Calculated properties

Calculations on NaCaIrH$_{6}$ (space group #129) with r2SCAN yield an energy of formation of -0.64 eV/atom.
Calculations on CoNi5 (space group C2/m) (-2% biaxial strain in the (001) plane) with optB88-vdW yield a calculated band gap of 0.00 eV.
Calculations on CsSbN$_{2}$ (space group #227) with PET-OMat-S (machine-learned potential) yield a volume of 23.2 Å³/atom.
Calculations on PdPtSe2O6 (space group P-1) (-2% uniaxial strain along [001]) with r2SCAN+rVV10 yield a hole mass (harmonic mean over directions) of 2.132 m_e.
Calculations on Hf$_{5}$Se$_{9}$Te (space group #156) with r2SCAN+D3(BJ) yield a calculated band gap of 0.00 eV.
Calculations on TaNb2Si2 (space group P4/mbm) with PBEsol+DMFT yield a calculated band gap of 0.00 eV.
With HSE06, we obtain for chalcopyrite AgAlSe$_{2}$ (space group #122) (+0.8% strain applied along the [110] axis) a volume of 24.8 Å³/atom. As measured, unstrained AgAlSe2 (I-42d) has a volume of 23.83 Å³/atom (diffraction).
With PET-OMat-S (machine-learned potential), we obtain for CoAgInBi (space group Pmn21) (-2.25% uniaxial strain along [100]) a volume of 21.0 Å³/atom.
With PBEsol, we obtain for NbMnPtAl (space group #216) (remark: doubtful: the cell is unstable against strain in DFT) an elastic constant C11 of 163.2 GPa, an elastic constant C12 of 238.9 GPa and an elastic constant C44 of 73.21 GPa.
With PBEsol, we obtain for L12 FePt3 (space group Pm-3m) (-0.8% biaxial strain in the (001) plane) (remark: not the ground state) a density of 18.69 g/cm³, a mean distance to the nearest neighbour of 2.705 Å, a shortest distance from Fe to its first shell of neighbours of 2.705 Å, a longest distance from Fe to its first shell of neighbours of 2.729 Å and a strain normal to the (001) plane of 0.922 %. In the lab, unstrained FePt3 (isoferroplatinum, Pm-3m) shows a density of 18.42 g/cm³ (calculated from X-ray cell).
Calculations on MnSn (space group #12) with MACE-MPA-0 (machine-learned potential) yield an energy of formation of 0.00 eV/atom.
Calculations on Sn$_{4}$HgSeTe$_{4}$ (space group #107) (applied [110]–[001] shear of +1.5%) with PBEsol yield a density of states within about 0.2 eV of the Fermi level of 0.292 states/eV per atom, an energy relative to the unstrained cell of -0.488 meV/atom and a shear stress of 0.010 GPa.
With MACE-MPA-0 (machine-learned potential), we obtain for Cs$_{3}$RbOBr$_{2}$ (space group #71) an energy of formation of -1.55 eV/atom.
With rev-vdW-DF2, we obtain for NbSeBr$_{2}$ (space group #5) a volume of 27.2 Å³/atom.
Calculations on Magnéli phase V$_{9}$O$_{17}$ ((001) in-plane biaxial strain of +0.75%) with PBEsol yield a net moment of 0.42 μB/atom.
With HSE06, we obtain for InGa$_{2}$AlAs$_{4}$ (space group #82) a density of 4.993 g/cm³, a mean distance to the nearest neighbour of 2.481 Å, a lattice constant a of 5.786 Å, a lattice constant c of 11.54 Å and a mean distance from the As site to its 4 nearest neighbours of 2.505 Å.
Calculations on Mg3ZnS4 (space group P-43m) with WC (remark: doubtful: it includes the strain energy of another functional's geometry) yield an energy of formation of -1.27 eV/atom.
Calculations on Ir$_{3}$CuAl$_{6}$ (space group #156) (in the unit cell of Ni$_{3}$CuAl$_{6}$) with LDA yield a density of states within about 0.2 eV of the Fermi level of 0.374 states/eV per atom.
Calculations on W$_{2}$TaS$_{2}$Se$_{2}$Te$_{2}$ (space group #156) with rev-vdW-DF2 yield a density of states within about 0.2 eV of the Fermi level of 0.465 states/eV per atom.
Calculations on L1₁-ordered PtCu ((10-10) in-plane biaxial strain of -0.8%) with PET-OMAD-S (machine-learned potential) yield an energy relative to the unstrained cell of 1.837 meV/atom and a mean in-plane stress, positive in tension of -2.794 GPa.
With r2SCAN, we obtain for Sn$_{3}$SiC (space group #46) a volume of 20.6 Å³/atom.
With PBEsol, we obtain for SrAgTeF (space group #129) a shear modulus (Hill average) of 23.28 GPa, a Young's modulus (Hill average) of 60.99 GPa, an elastic constant C11 of 97.86 GPa, an elastic constant C12 of 33.06 GPa and an elastic constant C13 of 42.47 GPa.
With r2SCAN, we obtain for MoPt$_{3}$Si$_{5}$ (space group #156) a density of 9.328 g/cm³, a mean distance to the nearest neighbour of 2.463 Å, a lattice constant a of 3.952 Å, a lattice constant c of 10.81 Å and a mean distance from the Pt site to its 8 nearest neighbours of 2.531 Å.
With PET-MAD-S 1.6 (machine-learned potential), we obtain for Al$_{5}$Ga$_{3}$N$_{8}$ (space group #21) (+0.75% strain applied along the [100] axis) a volume of 8.7 Å³/atom.
With HSE06, we obtain for LaCoSb (space group #109) (remark: doubtful: it relaxed to a cell whose proportions differ from the given one's by over 8%) a density of states within about 0.2 eV of the Fermi level of 0.420 states/eV per atom, a shear modulus (Hill average) of 37.07 GPa, a Young's modulus (Hill average) of 97.80 GPa, an elastic constant C11 of 132.5 GPa, an elastic constant C12 of 58.08 GPa and an elastic constant C13 of 68.14 GPa.
Calculations on BaLa$_{2}$O$_{2}$ (space group #139) ((110) in-plane biaxial strain of +1%) with r2SCAN yield a strain normal to the (110) plane of -0.336 %.
Calculations on Nb$_{3}$B$_{4}$ (space group #71) ((100) in-plane biaxial strain of +2%) with HSE06 yield a volume of 10.6 Å³/atom. Experiment gives unstrained Nb3B4 (Immm) a volume of 10.97 Å³/atom (diffraction).
With rVV10, we obtain for C$_{20}$H$_{16}$Cl$_{4}$Cu$_{4}$P$_{4}$ (space group #2) (remark: doubtful) a mean electron mass of 3.28 m_e.
With GLLB-SC, we obtain for Ag$_{2}$PbSiO$_{4}$ (space group #82) (at 4 GPa) a calculated smallest direct gap of 3.343 eV.
Calculations on Si3GeSn2 (space group P3m1) (-3% biaxial strain in the (0001) plane) with PET-OMat-S (machine-learned potential) yield an energy relative to the unstrained cell of 15.17 meV/atom and a mean in-plane stress, positive in tension of -2.835 GPa.
Calculations on Ba$_{2}$MgAgAl$_{4}$ (space group #12) (+1.6% strain applied along the [010] axis) with r2SCAN yield a volume of 28.7 Å³/atom.
With PBEsol, we obtain for Ni$_{2}$RuAl$_{4}$ (space group #160) an energy of formation of -0.20 eV/atom.